## LiYTe2 in R-3m, no. 166
r2SCAN results
calculated lowest direct band-gap energy E_dir: 2.395 eV

## wurtzite InAs in P63mc
r2SCAN+D3(BJ)-ATM results
calculated lowest direct band-gap energy E_dir: 0.199 eV
experiment: InAs (wurtzite, P63mc): band gap 0.48 eV (nanostructure, 10 K, polarized photocurrent spectroscopy)

## SiO2 in Ima2, no. 46, +1.5% biaxial strain in the (001) plane, other dimensions held
PBEsol results
remark: doubtful
calculated lowest direct band-gap energy E_dir: 5.885 eV
experiment: unstrained SiO2 (P42/mnm): optical gap 8.75 eV (single crystal, 290 K, optical absorption threshold)

## InGa3Se2S2 in P3m1, at 2 GPa
PBE+D3(BJ) results
calculated lowest direct band-gap energy E_dir: 1.025 eV